Computed values

crystal  symmetry  case  functional  remark  result  experiment
ordered Cd0.75Zn0.25O(010)  No. 12  4.9 Å film  PBE0  -  conduction band minimum below the vacuum level 4.2 eV  -
Al2PAs  Cm  neutral Al vacancy (site 1 of 6), 48-atom cell, from the pure elements  GGA-PBEsol  -  defect formation energy 4.8 eV  -
vacancy-ordered double perovskite Rb2PdCl6  -  -  LDA  -  mean atomic volume 24 Å³ per atom  volume 27.69 Å³/atom (diffraction)
NaNO2  Imm2  (010) surface, 5.4 Å film  LAK  -  ionization potential 6.8 eV  -
InAlAsP  Pmm2  neutral As vacancy, 32-atom cell, from the pure elements  r²SCAN  doubtful: it includes the strain energy of another functional's geometry  defect formation energy 3.4 eV  -
ordered Sn0.75Ge0.25I2  No. 166  -  LDA  -  electron effective mass m* 0.28 m₀  -
ruthenium nickel silicide (RuNiSi4)  No. 123  (101) face, 6.4 Å film  r²SCAN  -  WF 5.1 eV  -
NbV  -  (010) film, about 14 Å thick ({110} on the underlying cubic axes), with W for the outermost V  GGA-PBEsol  -  WF 4.8 eV  -